Computed values

Within HSE, Mg3ZnO4 [#65] is found to have a calculated direct band gap of 5.011 eV.
YSc3AlN5 [#160] was studied in HSEsol, where its calculated direct band gap equals 2.121 eV.
MgZn5O6 [#146] was studied in HSE06@PBE, where its calculated direct band gap equals 2.976 eV.
Within GGA-PBE, Ga3AlO6 [#8] (+1.5% strain applied along the [001] axis) is found to have a calculated direct band gap of 2.841 eV. Measurements on Al0.5Ga1.5O3 (alloy, monoclinic beta, C2/m) find a band gap of 5.15 eV (film, XPS energy loss onset).
Within HSE, Mn2P2S3Se3 [#146] is found to have a calculated direct band gap of 2.598 eV and a max. atomic spin moment ms of 4.463 Bohr magnetons. In experiments on MnPS1.5Se1.5 (alloy, layered rhombohedral, MnPSe3 type, R-3), the ordered moment is 4.37 μB (for Mn, 15 K, neutron magnetic PDF).
ilmenite-type LiNbO3 [#148] (biaxial ε∥ = -1.2%, (0001) plane) was studied in GGA-PBEsol, where its calculated direct band gap equals 3.979 eV. As measured, unstrained LiNbO3 (R3c) has a smallest direct gap of 3.9 eV (single crystal, 298 K, direct transition).
Cd4S3Se [P3m1] was studied in HSE06@PBE, where its calculated direct band gap equals 1.683 eV.
Ga2PAs [#156] (lattice parameters set to In2PAs values) was studied in PBE0 (remark: doubtful: the run may have ended in a false, metastable or unconverged electronic or spin state), where its calculated direct band gap equals 0.338 eV. As measured, GaP0.5As0.5 (alloy, F-43m) has a smallest direct gap of 2.04 eV (polycrystal, 1e+17 carriers per cm³, 300 K, electroreflectance).
AlBN2 [#164] (at p = 1 GPa) was studied in PBE0@PBE, where its calculated direct band gap equals 4.123 eV.
ε-GaTe was studied in HSE, where its calculated direct band gap equals 1.098 eV. When GaTe (P63/mmc) is measured, the smallest direct gap is 1.45 eV (film, optical transmission).
wurtzite SnC [#186] was studied in GGA-PBEsol, where its calculated direct band gap equals 0.985 eV.
Within PBE0, 2H-CuScO2 [#194] is found to have a calculated direct band gap of 4.514 eV. Experiment gives CuScO2 (3-layer polytype, R-3m) an optical gap of 3.88 eV (powder, UV-vis absorption spectra).